DFT results

| formula | space group | case | functional | remark | result | lab value |
|---|---|---|---|---|---|---|
| GeSn5C2 | Pm | - | DFT (PBEsol) | doubtful: the k-mesh, or the interpolation on it, may be too coarse | DOS near EF (about ±0.2 eV) 0.441 states/eV per atom | - |
| InSb | Cmcm | - | DFT (PBEsol) | - | DOS near EF (about ±0.4 eV) 0.379 states/eV per atom; relative energy E_rel (reference: C2/m structure) -90.53 meV per atom | - |
| Sc2TaC2 | C2/c | - | HISS+SOC | - | computed electronic band gap 0.00 eV | - |
| LiO2Br | Cmcm | with the lattice vectors of LiO2Cl | DD-RSH-CAM | - | computed minimum direct band gap 5.532 eV | - |
| Sr2Mn3Bi2O2 | I4/mmm | no spin | DFT (PBEsol) | - | unit-cell parameter a 3.730 Å; unit-cell parameter c 23.73 Å; crystal density 7.946 g/cm³; mean distance to the closest neighbouring atom 2.361 Å | Sr2Mn3Bi2O2 (I4/mmm): a = 4.28 Å |
| InSc2Al4N7 | R3m | - | DFT (PBEsol) | - | volume 12.2 Å^3/atom | - |
| CsCrTe2 | R3m | at p = 2 GPa | SCAN | - | magnetic moment per atom 0.75 μ_B/atom | - |
| Hg2Cd6S7Se | P3m1 | under biaxial strain of +1% in the (11-20) plane | HSE06 hybrid DFT | - | computed minimum direct band gap 1.220 eV; strain energy per atom 1.151 meV per atom; average in-plane stress (tensile positive) 0.833 GPa | - |